Calculated properties

Within r²SCAN, L21 TaFe2Al (+2.4% (110) biaxial strain) is found to have a total energy per atom referenced to zero strain of 21.28 meV atom⁻¹ and a mean in-plane stress (negative in compression) of 10.86 GPa.
Within M06-2X, Al4P2AsSb (space group Amm2, no. 38) ((001) in-plane biaxial strain of +1.5%, no out-of-plane cell relaxation) is found to have a computed bandgap energy of 3.4 eV.
Within GGA-PBEsol, Zn5HgO6 (space group C2/m) is found to have a mean atomic volume of 10 Å³/atom.
In the lab, FeNbO4 (P2/c) shows a volume of 10.82 Å³/atom (diffraction). ferric niobate (FeNbO4) (space group Pnc2, no. 30) was studied in HSE (remark: not the ground state), where its mean atomic volume equals 11 Å³/atom.
Within AM05, BaSc2AgZn (space group I4mm, no. 107) is found to have a mean density of states in a window of roughly ±0.2 eV centred on EF of 1.209 states/eV per atom.
Within r²SCAN, Mn2Ga2Ge (space group P-3m1) is found to have a lowest zone-center optical phonon frequency (negative if imaginary) of 74.34 cm^-1.
RbCsAu4P2 (space group I-4m2) was studied in GGA-PBEsol, where its mean atomic volume equals 32 Å³/atom.
Within LDA, Sn2CGe (space group P63mc, no. 186) is found to have a lowest zone-center optical phonon frequency (negative if imaginary) of 40.20 cm^-1.
HfTi2SiC4 (space group P3m1, no. 156) (-0.8% (0001) biaxial strain) was studied in DD-RSH-CAM, where its computed lowest direct band-gap energy E_dir equals 1.429 eV.
MgGeS2 (space group R-3m, no. 166) was studied in AM05, where its E_f equals -0.8 eV atom⁻¹.
Ti4MoCo3 (space group P4/mmm, no. 123) was studied in HSE12, where its computed bandgap energy equals 0.0 eV.
ScTa2Fe3 (space group P4/mmm) was studied in GGA-PBEsol, where its total magnetic moment per atom equals 0.2 Bohr magnetons per atom.